Calculated properties

When a (321) slab of AuBa₂P [Fm3̄m] is calculated with r2SCAN+rVV10, the E_surf is 0.69 J/m². When V₂Ga₂PtTe₇ [P3m1] (temperature: 300) is calculated with r2SCAN+D4, the four-phonon contribution to the total scattering rate of heat-carrying phonons at 300 K (BTE, r2SCAN) is 8.3 % and the mean free path above which phonons carry half of the heat at 300 K (Boltzmann transport, r²SCAN) is 71.3 nm. We ran HSE06 on Mg2GeO4 [Fd-3m] and found that its cell volume per atom is 10.0 A^3/atom. Experimentally, it has a volume of 10.01 Å³/atom (diffraction). We ran the Bethe-Salpeter equation (on r2SCAN's bands, from G0W0's gap) on Li₅AgP₂O₈ [Pm] (gap: G0W0) and found that its calculated energy of the lowest optically active exciton (with E_g from G0W0) is 6.18 eV. When BiCu₃La₃Sb₃ [C2] is calculated with phonons at Γ and the response to a field (r2SCAN), the total (electronic + ionic) dielectric constant passed to AMSET is 28.5 and the effective polar phonon energy is 16 meV. We ran r2SCAN on Mn5GeO12 [Cmmm] and found that its largest atom-resolved magnetic moment is 2.42 μ_B, its saturation magnetic polarisation J_s is 0.00 T and its energy change from FM to the most stable non-FM ordering is -49 meV per magnetic atom. When BaTeO₃ (barium tellurite) [R3c] is calculated with r2SCAN, of the electrons alone, at long wavelengths, the linear birefringence is 0.118 and the n is 2.008. We ran HSE06 on MgNaN [Pnma] and found that its calculated minimum direct energy gap is 1.93 eV. When CaCs₄P [P4/nmm] is calculated with r2SCAN, the formation enthalpy is -0.46 eV atom⁻¹. We ran r2SCAN+rVV10 on Tb4FeCr3O12 [P-1] (temperature: 300) (remark: without scattering by spins) and found that its lattice thermal conductivity along the most conductive direction at 300 K (BTE, r2SCAN) is 8.33 W/(m K), its isotopically pure average lattice thermal conductivity at 300 K (r2SCAN, BTE) is 8.04 W/(m K), its BTE-calculated LTC along the a axis at 300 K using r2SCAN is 7.91 W/(m K), its lattice contribution to the thermal conductivity along b at 300 K (Boltzmann transport, r2SCAN meta-GGA) is 7.87 W/(m K) and its lattice thermal conductivity along [001] at 300 K obtained by solving the BTE with r2SCAN force constants is 8.31 W/(m K). We ran r2SCAN on ordered In₁.₇₅Al₀.₂₅O₃ [P2₁/c] (without spin polarization) and found that its ρ is 6.74 g cm⁻³ and its cohesive energy (E_coh) is 4.70 eV atom⁻¹. When SrPb4Te5 [Immm] (wavelength: 850, thickness: 600, diameter: 5, bias: 1.2, gap: HSE06, bands: hse06) is calculated with AMSET (on HSE06's bands), the photodiode electron mobility μ_n is 410.7 cm²/(V s) and the mobility μ_p of holes in the photodiode material is 162.1 cm²/(V s). We ran r2SCAN on the (102) surface of YCoC2 [Amm2] (no spin) and found that its E_surf is 1.75 J/m². We ran r2SCAN on MoZrN₂ [Pnma] and found that its ρ is 8.11 g cm⁻³, its energy above the convex hull of competing phases is -34 meV per atom, its cohesive energy (E_coh) is 6.51 eV atom⁻¹ and its N(E_F) is 0.29 per eV per atom. When Al₄Ca₃SrSi₄ [P6̄m2] is calculated with r2SCAN, the elastic shear modulus is 42 GPa and the tensile modulus is 102 GPa. We ran r2SCAN on In₂AgAsS₂ [P4̄m2] and found that its ρ is 5.10 g cm⁻³, its energy above the convex hull of competing phases is 29 meV per atom and its cohesive energy (E_coh) is 3.23 eV atom⁻¹. We ran r2SCAN on CuNiFeGd [R3m] and found that its bulk modulus is 108 GPa. We ran a photodiode's simulation (drift-diffusion, with HSE06's gap and AMSET on r2SCAN's bands) on CdCe₂N₂Se₂ [P4₂/nmc] and found that its PD bandwidth is 0.36 GHz, its product of 3 dB bandwidth and QE is 0.32 GHz, its saturation photocurrent density is 203.2 A/cm² and its photodiode quantum efficiency (QE) at 630 nm is 90 %. When LaTe₂S [I4₁/amd] is calculated with r2SCAN+rVV10, the plasma frequency anisotropy (ω_p,max − ω_p,min) is 7.73 eV. We ran r2SCAN on Al₂Li₁₅N₂ [P3m1] (without spin polarization) and found that its cell volume per atom is 18.8 A^3/atom. We ran r2SCAN on Ti4Re4H [P4/mmm] and found that its calculated electronic band gap is 0.00 eV. When ZrSi2 [Cmcm] (spin-orbit: if heavy) is calculated with r2SCAN, the line resistivity at 8 nm linewidth and 300 K (square cross-section, r2SCAN with any spin-orbit coupling correction) is 32.0 μΩ·cm. We ran r2SCAN on the (110) surface of ErNiZnSi2 [I-4m2] (no spin) and found that its E_surf is 1.67 J/m². We ran r2SCAN+rVV10 on AlZn₂NaTe₄ [I4̄2m] and found that its cell volume per atom is 31.0 A^3/atom. We ran r2SCAN on Nd₄Na₅Si₄O₁₆F [I4̄] (remark: 4f levels left out) and found that its calculated electronic band gap is 5.35 eV. When AlCuSi₂As₄ [I4̄] is calculated with an optimally tuned hybrid (PBE-based, with a spin-orbit correction), the calculated difference between the minimum direct gap and the fundamental gap with the optimally tuned hybrid functional is 0.00 eV. When Be3MoN4 [P-43m] is calculated with HSE06, the total magnetic moment per atom is 0.00 μ_B/atom. When Nb2VO3 [P4/mmm] is calculated with r2SCAN+U, the elastic shear modulus is 136 GPa and the tensile modulus is 342 GPa. When a (110) slab of AlInBeSiAs₄ [I4̄] is calculated with r2SCAN+rVV10 (remark: may be polar), the E_surf is 1.00 J/m². When a (100) slab of Sn₄Si₂TeSe₂S₅ [P1] is calculated with r2SCAN+rVV10, the E_surf is 0.32 J/m². We ran HSE06 on SrSn2S3 [Imm2] and found that its calculated minimum direct energy gap is 0.72 eV and its calculated E_g^SOC is 0.67 eV. When Te₂Se₄ [P1̄] is calculated with r2SCAN+rVV10, the ρ is 5.36 g cm⁻³, the energy above the convex hull of competing phases is 30 meV per atom and the cohesive energy (E_coh) is 2.62 eV atom⁻¹.